DFT (PBEsol) run on ordered In0.5Al0.5P0.25As0.75 (Pmm2) finished: formation energy = -0.3 eV per atom
r2SCAN meta-GGA run on Ge2 Ni6 P1 (P-62m), at 6 gigapascals finished: D(E) averaged from about 0.2 eV below to about 0.2 eV above EF = 0.210 states/eV per atom
RPBE run on B4 Ir5 (P6_3/mmc), (0001)-plane biaxial strain: +3% finished: D(E) averaged from about 0.4 eV below to about 0.4 eV above EF = 0.405 states/eV per atom
DFT (PBEsol) run on ordered Sn0.5Ge0.5Te (C2) finished: unit cell dimension a = 7.484 angstrom, lattice constant b = 13.08 angstrom, unit cell dimension c = 7.456 angstrom, ρ_calc = 6.477 g/cm^3, average distance from each atom to its closest neighbor = 2.921 angstrom, ∠(a, c) of the conventional cell = 109.8 degrees
DFT-LDA run on In5 N8 Y3 (Cmm2), (001)-plane biaxial strain: -2.4% finished: maximum distance from N to its first-shell neighbors = 2.377 angstrom, perpendicular strain ε⊥ along the (001) normal = 1.715 %
SevenNet-0 (machine-learned potential) run on β-quartz SiO2 finished: ΘD (elastic) = 522.8 K; vs measured: SiO2 (P3121): Debye temperature 567 K (from elastic constants, from Voigt-Reuss-Hill speeds of measured elastic constants)
WC run on LaZn (Pm-3m), on the lattice of YZn finished: D(E) averaged from about 0.2 eV below to about 0.2 eV above EF = 0.924 states/eV per atom, average electron speed at the Fermi level = 4.985 10⁵ m/s
DFT (PBE) run on Cr1 Mo1 O6 (P4/mmm) finished: formation energy = -1.5 eV per atom
DFT (PBE) run on B1 Ge2 Nb1 (R3m) finished: formation energy = 0.1 eV per atom
MACE-MPA-0 (machine-learned potential) run on ordered Sn0.5Ge0.5O, 2D sheet, uniaxial Δa/a0 = +1.2%, with a the shortest lattice vector finished: energy difference ΔE with respect to the unstrained lattice = 0.342 meV/atom, σ2D (uniaxial, tensile positive) = 0.271 N/m
SevenNet-0 (machine-learned potential) run on Co1 Li1 O4 P1 (Pnma), uniaxially strained by +3% along [010], zero transverse strain finished: energy difference ΔE with respect to the unstrained lattice = 3.376 meV/atom, uniaxial stress (tension positive) = 3.396 GPa
DFT (PBE) run on ordered SnS0.5SeTe0.5, 2D sheet finished: calculated band gap = 0.0 eV
r2SCAN meta-GGA run on C2 Fe3 (Pnma) (remark: doubtful: it includes the strain energy of another functional's geometry) finished: formation energy = 0.3 eV per atom
GLLB-SC run on ordered Cd0.5Mg0.5Te (P3m1) finished: electron effective mass m* = 0.14 m0
DFT (PBEsol) run on O5 Sn1 W1 (Pm), +1.5% biaxial strain parallel to (001), zero out-of-plane strain (remark: doubtful) finished: harmonic average of the effective mass of holes over crystal directions = 2.117 m0, energy difference ΔE with respect to the unstrained lattice = 7.203 meV/atom
GLLB-SC run on Mo1 Se1 Te1 (P-6m2) finished: harmonic average of the effective mass of holes over crystal directions = 0.865 m0